Q: What does OFR2 give for Fe2Co7 (P-31m) (remark: doubtful: it includes the strain energy of another functional's geometry)?
A: The energy of formation is 0.02 eV/atom.

Task: estimate the r2SCAN+D3(BJ) result for V5S2 (No. 139).
Answer: computed band gap 0.00 eV

Q: What does DFT (LDA) give for GeSe (germanium(II) selenide) (No. 139)?
A: The density of states within about 0.2 eV of the Fermi level is 0.076 states/eV per atom.

Task: estimate the B1WC result for SnGeBi4Te8 (No. 12).
Answer: computed smallest direct gap 1.052 eV

Task: estimate the r2SCAN+D3(BJ) result for Ag2Zn2AlGaSe6 (P1) (-1.5% uniaxial strain along [010]).
Answer: mean electron mass 0.13 m_e

Task: estimate the HSE03 result for NbHfS4 (No. 164) (in the HfNbSe4 lattice).
Answer: density of states within about 0.4 eV of the Fermi level 0.344 states/eV per atom

Task: estimate the TM result for AlReV2 (No. 131).
Answer: density of states within about 0.2 eV of the Fermi level 0.521 states/eV per atom

Task: estimate the r2SCAN+SOC result for NbPt2 (Fd-3m) (on the lattice of NbNi2).
Answer: density of states within about 0.2 eV of the Fermi level 0.803 states/eV per atom

Task: estimate the DFT-PBEsol result for Zn2P2O7 (dizinc pyrophosphate) (No. 14).
Answer: energy of formation -2.06 eV/atom
When Zn2P2O7 (C2/c) is measured, the formation enthalpy is -600 kcal/mol (single crystal, 298.15 K).

Task: estimate the DFT-r2SCAN result for Cu2GaMnSe4 (I-42m).
Answer: volume 22.1 Å³/atom

Q: What does MACE-MPA-0 (machine-learned potential) give for Rh2Cr (No. 62) (remark: without LO-TO splitting)?
A: The top optical phonon is 224 cm-1.

Task: estimate the DFT-r2SCAN result for MgGeS2 (P4/mmm).
Answer: elastic constant C44 40.63 GPa, Poisson's ratio (Hill average) 0.213, longitudinal speed of sound in a polycrystal 6.315 km/s, transverse speed of sound in a polycrystal 3.812 km/s and elastic Debye temperature 473.6 K

Q: What does PET-OMat-S (machine-learned potential) give for MnAg2 (C2/m)?
A: The volume is 17.0 Å³/atom.

Q: What does DFT-r2SCAN give for Sr2RuFeO6 (C2/m) (+1% uniaxial strain along [100])?
A: The volume is 12.2 Å³/atom.

Q: What does DFT-r2SCAN give for BaSrCu2S2F2 (P4mm) (remark: without LO-TO splitting)?
A: The top optical phonon is 311 cm-1.

Task: estimate the r2SCAN+D3(BJ) result for carbon dioxide-III (remark: without LO-TO splitting).
Answer: top optical phonon 2391 cm-1
Experiment gives CO2 (alpha-CO2 (cubic), Pa-3) a highest zone-centre phonon of 2344 cm⁻¹ (film, 65 K, infrared transmission spectroscopy).

Task: estimate the MACE-MPA-0 (machine-learned potential) result for MnSnO4 (No. 14).
Answer: lowest optical phonon at the zone centre (negative if imaginary) 111.4 cm⁻¹

Task: estimate the DFT-r2SCAN result for CuPtBa2 (No. 160).
Answer: volume 37.0 Å³/atom

Q: What does DFT-PBEsol give for Ba2MnMoO6 (Fm-3m) (at 10 GPa) (remark: doubtful)?
A: The volume is 11.6 Å³/atom.
Experimentally, Ba2MnMoO6 (Fm-3m) at ambient pressure has a volume of 13.62 Å³/atom (diffraction).

Task: estimate the SG4 result for FeWV6 (No. 38) ((001) in-plane biaxial strain of +0.5%).
Answer: density of states within about 0.2 eV of the Fermi level 1.083 states/eV per atom

Q: What does MGGAC give for Cd2Co2Ir2ZrHf (No. 115)?
A: The density of states within about 0.2 eV of the Fermi level is 0.229 states/eV per atom.

Task: estimate the DFT-r2SCAN result for Zr6Zn7 (R-3m).
Answer: computed band gap 0.00 eV

Q: What does AK13 give for thortveitite-type indium pyrosilicate ((010) in-plane biaxial strain of -1.5%)?
A: The mean electron mass is 0.48 m_e.

Q: What does DFT-PBEsol give for Ga2In2AsSb3 (No. 156)?
A: The elastic constant C44 is 20.20 GPa, the Poisson's ratio (Hill average) is 0.290, the Vickers hardness (empirical estimate) is 3.515 GPa, the longitudinal speed of sound in a polycrystal is 3.756 km/s, the transverse speed of sound in a polycrystal is 2.042 km/s and the elastic Debye temperature is 218.1 K.

Q: What does DFT-r2SCAN give for TaW4ZrN6 (P-6m2) (on the lattice of TaW4MoN6)?
A: The density of states within about 0.4 eV of the Fermi level is 0.384 states/eV per atom.

Task: estimate the PET-OMAD-S (machine-learned potential) result for GaIn6N6Sb (No. 160).
Answer: elastic constant C11 160.2 GPa, elastic constant C12 81.94 GPa, elastic constant C13 47.23 GPa, elastic constant C33 115.2 GPa and elastic constant C44 -39.73 GPa

Q: What does WC give for VPO5 (oxovanadium(V) phosphate) (No. 135) (+1% uniaxial strain parallel to [001])?
A: The volume is 12.4 Å³/atom.
Measurements on unstrained VPO5 (Pnma) find a volume of 11.87 Å³/atom (diffraction).

Q: What does DFT-PBEsol give for SnGe2SeTe2 (No. 139)?
A: The bulk modulus is 55 GPa.

Task: estimate the DFT-PBEsol result for Mn2SbBi (No. 166).
Answer: energy of formation 0.32 eV/atom

Task: estimate the optB88-vdW result for AuCoLa2C (No. 123).
Answer: energy of formation -0.56 eV/atom

Task: estimate the DFT-r2SCAN result for PdRb2H6 (No. 225) ((001) in-plane biaxial strain of +1%).
Answer: volume 17.4 Å³/atom

Task: estimate the PET-OMat-S (machine-learned potential) result for Sc3As2Te (P63/mmc) (remark: without LO-TO splitting).
Answer: top optical phonon 261 cm-1